| Compound | Space group | Theory | Cell volume per atom [Å3/atom] | experimental value |
|---|---|---|---|---|
| Al6PSb4As | Pm | DFT (r2SCAN) | 26.7 | - |
| Si₈Ge₇C | F-43m | DFT-PBEsol | 19.6 | - |
| calcium iodide CaI₂ | Pnnm | DFT (r2SCAN) | 41.9 | - |
| Rb₂In₂Br₃F₃ | R3m | DFT (LDA) | 24.9 | - |
| AgPd₃Zn₄ intermetallic | R-3m | SevenNet-0 (machine-learned potential) | 15.4 | - |
| Si₇Ge₃CSn₃ | Cm | DFT-PBE | 22.3 | - |
| In₂Al₂P₃As | Cm | MACE-MPA-0+D3(BJ) (machine-learned potential) | 23.4 | - |
| ordered InP₀.₆Sb₀.₄ | Cm | DFT (r2SCAN) | 29.2 | - |
| cesium molybdenum thallium fluoride Cs₂MoTlF₆ | Fm-3m | PET-OMat-S (machine-learned potential) | 22.1 | volume = 20.72 Å³/atom (diffraction) |
| TiWAgCu₂ intermetallic | I4mm | DFT-PBEsol | 14.1 | - |
| wolframite InTaO₄ | - | DFT-PBEsol | 12.1 | volume = 11.98 Å³/atom (diffraction) |
| zinc-blende GaP | F-43m | SevenNet-0+D3(BJ) (machine-learned potential) | 20.1 | volume = 20.24 Å³/atom (diffraction) |
| lithium iron arsenide LiFeAs | P4/nmm | MACE-MPA-0 (machine-learned potential) | 14.4 | volume = 14.94 Å³/atom (100 K, diffraction) |
| Ga2TeS | P-6m2 | PET-OMat-S+D3(BJ) (machine-learned potential) | 25.7 | - |
| ordered Nb₃Al₀.₅In₀.₅ | Pm-3 | PW91 | 18.2 | - |
| In₃AlAsP₂Sb | Ima2 | PET-MAD-S 1.6 (machine-learned potential) | 27.2 | - |